- marcasite-type P$_{2}$Ru, +2% uniaxial strain along [100]: HSE06@PBE calculated smallest direct gap 1.664 eV
- O$_{2}$PbSn (Pma2): rev-vdW-DF2 lattice constant a 4.614 Å, lattice constant b 5.563 Å, lattice constant c 5.853 Å, density 7.913 g/cm³, mean distance to the nearest neighbour 2.169 Å
- AlInPSb (P3m1), on the lattice of InGaPSb: HSE06 calculated band gap 0.0 eV
- SrSnO3 (Pm-3m), on the lattice of BaSnO3: PBE shear modulus (Hill average) 75.57 GPa, Young's modulus (Hill average) 183.6 GPa, elastic constant C11 212.2 GPa, elastic constant C12 54.71 GPa, elastic constant C44 73.53 GPa
- C$_{2}$N$_{4}$Nb$_{3}$W$_{3}$ (Cm): SevenNet-0 (machine-learned potential) formation energy -0.4 eV/atom
- BiO$_{4}$Sb (Cmmm): PBE hole mass (harmonic mean over directions) 0.708 m_e
- NiPt (P-6m2), +2.4% uniaxial strain along [0001]: r2SCAN net magnetic moment 0.6 μB/atom; vs expt.: unstrained Ni0.5Pt0.5 (alloy, Fm-3m): saturation moment per atom 0.22 μB (average moment per atom)
- SnSi7C8 (Cm), -4.5% uniaxial strain along [001], other dimensions held: LDA hole mass (harmonic mean over directions) 1.162 m_e
- PtNiGeSi (Pmc21), +2% uniaxial strain along [001]: PET-MAD-S 1.6 (machine-learned potential) volume 14 Å³/atom
- O$_{3}$PbRu (Pm$\bar{3}$m): r2SCAN (remark: doubtful) net magnetic moment 0.4 μB/atom
- CuPt-ordered InGaAs2 (R3m), +2% biaxial strain in the (0001) plane: PBEsol energy relative to the unstrained cell 7.423 meV/atom, mean in-plane stress, positive in tension 2.329 GPa
- N$_{5}$V$_{4}$Zr (Immm): PET-OMAD-S (machine-learned potential) lowest optical phonon at the zone centre (negative if imaginary) -178.6 cm⁻¹
- PdMoTe4 (P-3m1): rev-vdW-DF2 volume 25 Å³/atom
- B2Al2Sb3As (R3m): PET-OMAD-S (machine-learned potential) formation energy 0.3 eV/atom
- ordered Zr$_{0.8}$Hf$_{0.2}$O$_{2}$ (Immm), at 6 GPa: PET-OMAD-S (machine-learned potential) volume 11 Å³/atom
- Mo4SSe4Te3 (P3m1), +2% biaxial strain in the (0001) plane: PBE+D3(BJ) (remark: without LO-TO splitting) highest zone-center phonon frequency 391 cm-1
- PtS$_{4}$Zr (P2/c): PET-OMAD-S+D3(BJ) (machine-learned potential) shear modulus (Hill average) 22.11 GPa, Young's modulus (Hill average) 57.59 GPa, Poisson's ratio (Hill average) 0.302
- ordered Ge$_{0.875}$Si$_{0.125}$ (C2/m): optB86b-vdW calculated smallest direct gap 0.182 eV
- MgHgO2 (P3m1): LDA volume 14 Å³/atom
- Si$_{2}$TaZr (R$\bar{3}$m), +2% biaxial strain in the (0001) plane, other dimensions held: WC (remark: doubtful) mean Fermi velocity 5.185 10⁵ m/s
- ordered Y$_{2}$S$_{1.5}$Te$_{1.5}$ (R3m): LDA calculated smallest direct gap 0.771 eV
- ordered CdS$_{0.5}$Te$_{0.5}$ (P3m1), +1% biaxial strain in the (0001) plane: PBEsol energy relative to the unstrained cell 1.377 meV/atom, mean in-plane stress, positive in tension 0.758 GPa
- CaO$_{6}$Ru$_{2}$Sr (I$\bar{4}$2m): PBE (remark: doubtful: it includes the strain energy of another functional's geometry) formation energy -1.7 eV/atom
- Bi$_{2}$GeTe$_{4}$, ultrathin sheet, +2% uniaxial strain along a shortest lattice vector, other dimensions held: PW91 hole mass (harmonic mean over directions) 0.611 m_e